DFT results

When As substituting for Se (site 3 of 3) in TiMo3Se3Te5 (P3m1) (1 in 9) is calculated with LDA, the density of states within about 0.4 eV of the Fermi level is 0.354 states/eV per atom.
When a 2D form of In2Sb4Se6Te3 is calculated with PBEsol, the electron affinity is 5.06 eV.
We ran optB88-vdW on a 2D form of WMoSe4 (Pmmn, #59) (1-layer slab) and found that its ionization potential is 5.37 eV.
We ran RPBE on the Ge_Si defect (next to 1 Mo, 5 Si and 4 W) in W3MoSi8 (Pmmm, #47) (1/16 substitution) (remark: doubtful: it includes the strain energy of another functional's geometry) and found that its substitution energy is 0.86 eV.
When a (010) slab of monoclinic lanthanum orthoborate (film thickness 10.3 Å) is calculated with HSE06@PBE, the theoretical smallest direct gap is 6.357 eV.
When the In_As^{×} defect (next to 3 Ga and 1 In) in InGaAs2 (P3m1, #156) (relative to the pure elements, supercell of 36 atoms) is calculated with PBE+D4 (remark: doubtful: it includes the strain energy of another functional's geometry), the formation energy is 2.05 eV.
We ran PBE on a 2D form of Pt4Te5S3 and found that its mean distance to the nearest neighbour is 2.525 Å, its height between the outermost atoms is 3.069 Å, its lattice constant a is 7.670 Å, its lattice constant b is 13.24 Å, its mean distance from Te to its 3 nearest neighbours is 2.684 Å and its mean distance from S to its 3 nearest neighbours is 2.444 Å.
In the lab, Ge2SSe (alloy, Pnma) shows an ionisation energy of 5.6 eV (XPS). We ran optB86b-vdW on a sheet of Ge2SSe (Pmc21) (1 layer) and found that its ionization potential is 4.91 eV.
We ran r²SCAN on the O_C defect in alpha-ditantalum carbide (P-3m1, #164) (1/9 substitution) and found that its substitution energy is -1.16 eV.
When a (100) slab of PtNiSi2 (Pmn21, #31) (film thickness 3.5 Å) is calculated with PBE, the mean distance to the nearest neighbour is 2.249 Å, the distance between the film's outermost nuclei is 1.800 Å and the shortest distance between two atoms is 2.202 Å.
We ran MACE-MPA-0 (machine-learned potential) on a neutral Li interstitial in rock-salt YN (Fm-3m) (32-atom cell, Y-rich) and found that its formation energy is 2.15 eV.
When NbSi2 (P6222) is measured, the work function is 4.19 eV (298 K). We ran revPBE on a (0001) slab of hexagonal niobium disilicide (film thickness 4.4 Å) and found that its work function is 4.23 eV.
When a 2D form of Mg2SnBr6 (C2/m, #12) (1-layer slab) is calculated with PBE+D3(BJ), the theoretical smallest direct gap is 3.265 eV.
We ran vdW-DF-cx on the V_Ba^{×} defect in Ba2NbTiO6 (P4/mmm, #123) (relative to the pure elements, supercell of 30 atoms) (remark: doubtful: it includes the strain energy of another functional's geometry) and found that its formation energy is 5.01 eV.
When SnSi3O8 (P2, #3) is calculated with SevenNet-0+D3(BJ) (machine-learned potential), the formation energy is -2.40 eV/atom.
We ran PET-MAD-S 1.6 (machine-learned potential) on Si4GeC2Sn (P3m1, #156) and found that its shear modulus (Hill average) is 59.44 GPa, its Young's modulus (Hill average) is 150.2 GPa, its elastic constant C11 is 180.5 GPa, its elastic constant C12 is 63.06 GPa, its elastic constant C13 is 55.40 GPa and its elastic constant C33 is 250.3 GPa.
We ran SCAN on a neutral Ga vacancy (site 4 of 6) in Ga3P2As (Cm) (36-atom cell, from the pure elements) (remark: doubtful: it includes the strain energy of another functional's geometry) and found that its formation energy is 3.80 eV.
We ran EAM (force field) on NiCu5 (C2/m, #12) and found that its volume is 11.7 Å³/atom.
When the V_As^{×} defect (site 2 of 5) in Ga4Al2As5N (Pm, #6) (24 atoms/cell) is calculated with r²SCAN, the mean outward shift of the defect site's first shell of neighbours is -0.160 Å and the largest shift of a host atom is 0.542 Å.
When a 2D form of PbHgTe2 (P3m1, #156) (1-layer slab) is calculated with HSE06@PBE, the theoretical smallest direct gap is 1.179 eV.
We ran PBE on the V_Pt^{×} defect (5-fold site) in MoPt2Si3 (Pmc21, #26) (24 atoms/cell) and found that its density of states within about 0.4 eV of the Fermi level is 0.207 states/eV per atom.
When a 2D form of stannic sulfide (SnS2) is calculated with PBEsol, the ionization potential is 6.80 eV.
When a (111) slab of Cu3Ni (Pm-3m, #221) (film thickness 8.2 Å) is calculated with WC (remark: doubtful: it includes the strain energy of another functional's geometry), the surface energy is 1.81 J/m2.
Experiment gives SrBiO2Br (Cmcm) a volume of 20.88 Å³/atom (diffraction). When SrBiO2Br (Cmcm) is calculated with LDA, the volume is 20.1 Å³/atom.
We ran r²SCAN on a (11-20) slab of Si2CGe (P3m1, #156) (film thickness 8.5 Å) and found that its theoretical band gap is 0.00 eV.
We ran PET-MAD-S 1.6 (machine-learned potential) on a neutral Mo-on-Al antisite (next to 8 Al, 2 Mo and 2 Ti) in TiMoAl6 (C2/m) (24-atom cell, from the pure elements) and found that its formation energy is 1.40 eV.
We ran r²SCAN on the Al_Be defect in BeGeP2 (I-42d, #122) (1/8 substitution) (remark: doubtful: it includes the strain energy of another functional's geometry) and found that its substitution energy is 0.70 eV.
We ran PBE on the Mn_Co^{×} defect in MnCoF4 (Cmm2, #35) (24 atoms/cell) and found that its net spin moment of the cell is 2 μB and its largest spin moment on one atom is 4.449 μB.
We ran PBEsol on the V_Si^{×} defect (site 1 of 5) in Ti8Si7Ge (C2/m, #12) (32 atoms/cell) and found that its mean outward shift of the defect site's first shell of neighbours is -0.013 Å and its largest shift of a host atom is 0.062 Å.
We ran PBE on TiGaO3 (R3c) (remark: doubtful: it includes the strain energy of another functional's geometry) and found that its energy of mixing from Ga2O3 and Ti2O3 in the R-3c structure is 113.0 meV/atom.
When Co2NiRhAg4Cu8 (P4mm, #99) is calculated with PBEsol, the volume is 12.7 Å³/atom.
We ran r²SCAN on a (100)-oriented film of hafnium(IV) oxide (HfO2) (~9 Å thick, outermost Hf replaced by Sn) and found that its theoretical band gap is 0.96 eV.